First-principles data

| Crystal | Space group | System | Theory | Computed bandgap energy [eV] | experiment |
|---|---|---|---|---|---|
| Al2TeO6 | Cmmm, #65 | - | r2SCAN | 0.93 | - |
| MgS (magnesium sulfide) | P6_3mc, #186 | - | HSE06@PBE | 4.49 | - |
| zinc-blende SiGe | F-43m | - | GW (G0W0 from LDA) | 1.03 | Si0.5Ge0.5 (alloy, amorphous): optical gap 1.45 eV (film, hydrogenated a-Si,Ge:H, about 50 at.% Ge, glow discharge, Tauc plot) |
| Zr3Se4S2 | - | freestanding sheet | r2SCAN | 0.89 | - |
| CaCdBr4 | P2/m | +3% uniaxial strain along [001], other dimensions held | HSE06@PBE | 4.06 | - |
| Ag3Cu3Sn2 | R-3m, #166 | - | PBE | 0.00 | - |
| BaMgSe2O7 | Ama2, #40 | in the BaMgTe2O7 lattice | PBEsol | 0.30 | - |
| ScCdSi | P-6m2, #187 | - | LDA | 0.00 | - |
| MoSe2 (molybdenum diselenide) | - | freestanding sheet, in-plane uniaxial ε = +2.4%, ⊥ shortest lattice translation, other dimensions kept constant | HSE03 | 1.75 | - |
| CuBiPCl | P3m1, #156 | - | HSEsol | 1.25 | - |
| CdZn2PSb | P4mm, #99 | - | LDA | 0.00 | - |
| thortveitite-type magnesium pyroarsenate | C2/m, #12 | -3% (010) biaxial strain | PBE | 3.33 | - |
| K2PdCl4 (potassium tetrachloropalladate(II)) | P4/mmm, #123 | +1.5% (001) biaxial strain | rev-vdW-DF2 | 1.09 | unstrained K2PdCl4 (P4/mmm): optical gap 1.83 eV (single crystal, 8 K, optical absorption) |
| Ga5AlP6 | P3m1 | +0.5% biaxial strain in the (0001) plane | AM05 | 1.21 | - |
| SnGe7Se8 | Cm, #8 | - | HSE06@PBE | 1.14 | - |
| Y2ZrN2S2 | P-6m2, #187 | - | vdW-DF-cx | 0.77 | - |
| ScN | P63/mmc | -1.5% biaxial strain in the (0001) plane | GW (G0W0 from PBE) | 1.44 | unstrained ScN (Fm-3m): band gap 0.9 eV |
| Mn3S2Se | I-4m2, #119 | spin-unpolarized | PBEsol | 0.00 | - |
| beta-InSe | P63/mmc | - | rev-vdW-DF2 | 0.20 | band gap 1.28 eV |
| NaCuSn | P6_3/mmc, #194 | - | TPSS | 0.00 | - |
| cubic SrZrO3 | Pm-3m | +3% biaxial strain in the (111) plane | B3LYP | 4.77 | - |
| AuPb2Sn2 | Aea2 | - | LDA | 0.00 | - |
| NbMo4 | R-3m, #166 | - | LAK | 0.00 | - |
| hexagonal lanthanum oxysulfide | P-3m1, #164 | - | PBEsol | 2.97 | - |